DFT results

tetragonal Pb$_2$SnTiO$_6$ (I4/m) was studied in r²SCAN0, where its computed electronic band gap equals 4.60 eV. Within r²SCAN, hexagonal MoSeS (P-6m2) (remark: doubtful: it includes the strain energy of another functional's geometry) is found to have a formation enthalpy of -0.85 eV atom⁻¹. Within revPBE, bcc Fe (Im-3m) is found to have a net magnetization of 2.23 μB per atom. In experiments on it, the saturation moment per atom is 2.22 μB (magnetization). A two-dimensional structure of Ge4SSeTe2 was studied in rev-vdW-DF2, where its ionization potential equals 4.64 eV. monoclinic GeZn$_6$O$_7$ (C2/m) was studied in GGA-PBE, where its direction-averaged hole mass m$_h$ (harmonic mean) equals 1.106 m_0. Within GGA-PBE, an ultrathin sheet of AsSbSeTe$_2$ (+6% in-plane biaxial strain) is found to have a softest optical mode frequency at q = 0 (negative if unstable) of -33.09 cm^-1. rhombohedral KLaO$_2$ (R-3m) was studied in GGA-PBE, where its direction-averaged hole mass m$_h$ (harmonic mean) equals 1.567 m_0. Within PBE0, YNbO4 (P-4m2) is found to have a computed minimum direct band gap of 4.267 eV. Measurements on YNbO4 (C2/c) find an optical gap of 4.4 eV (luminescence excitation spectrum). NaV6O15F (Amm2) was studied in PBE+U, where its length of lattice vector a equals 3.666 Å, its length of lattice vector b equals 10.13 Å and its c equals 14.25 Å. Within PBE0@PBE, orthorhombic Sn$_2$SSe (Amm2) ((001) biaxial strain, ε = -1%) (remark: doubtful) is found to have a computed minimum direct band gap of 1.809 eV. Within GGA-PBEsol, trigonal RuCoPtSi$_6$ (P-3m1) (P-3m1 ordering, 33% unlike pairs) is found to have a computed electronic band gap of 0.00 eV. tetragonal TiFeCoCu (P4mm) was studied in GGA-PBE, where its mean atomic volume equals 12.6 Å^3/atom. Within GGA-PBE, AlTaO4 (P2/c) is found to have a closest interatomic contact involving aluminum of 1.914 Å. Within PET-OMat-S (machine-learned potential), an ultrathin sheet of In$_2$TaNbP$_4$Br$_4$ is found to have a formation enthalpy of -0.40 eV atom⁻¹. Within rSCAN, an ultrathin sheet of MoO$_2$Br$_2$ is found to have a computed minimum direct band gap of 1.645 eV. ZrMoN2 (P4/mmm) was studied in DFT-LDA, where its mean atomic volume equals 10.6 Å^3/atom. Within GGA-PBE, rhombohedral NaInO$_2$ (R-3m) (remark: doubtful: the cell is unstable against strain in DFT) is found to have an elastic modulus C$_{11}$ of 144.2 GPa, an elastic modulus C$_{12}$ of 53.50 GPa, an elastic modulus C$_{13}$ of 36.78 GPa, an elastic modulus C$_{33}$ of 236.0 GPa and an elastic modulus C$_{44}$ of -24.52 GPa. tetragonal SrSnNb$_2$O$_6$ (P4/mmm) was studied in MACE-MPA-0 (machine-learned potential), where its formation enthalpy equals -2.43 eV atom⁻¹. cubic Fe$_3$Sb (Pm-3m) was studied in GGA-PBEsol, where its Debye temperature Θ$_D$ from the average sound velocity equals 317.4 K. Pt4FeAl3 (P3m1) was studied in GGA-PBEsol, where its formation enthalpy equals -0.53 eV atom⁻¹. L12 MnPt$_3$ (Pm-3m) was studied in GGA-PBE, where its DOS near E$_F$ (about ±0.2 eV) equals 0.809 states/eV per atom, its spin polarisation near the Fermi level equals 18.02 %, its polycrystalline shear modulus in the Voigt-Reuss-Hill approximation equals 86.29 GPa, its E$_{Hill}$ equals 228.5 GPa, its elastic modulus C$_{11}$ equals 288.2 GPa and its elastic modulus C$_{12}$ equals 179.9 GPa. Within DFT-LDA, trigonal NbMo$_3$S$_7$Se (P3m1) (P = 8 GPa) is found to have a computed electronic band gap of 0.00 eV. Within PET-MAD-S 1.6+D3(BJ) (machine-learned potential), trigonal SnTiS$_4$ (P3m1) is found to have an elastic modulus C$_{44}$ of 8.58 GPa and a Poisson's ratio (Voigt–Reuss–Hill average) of 0.258. Within GGA-PBEsol, tetragonal BaCuSnO$_4$ (I4mm) (P = 8 GPa) is found to have a mean atomic volume of 12.8 Å^3/atom.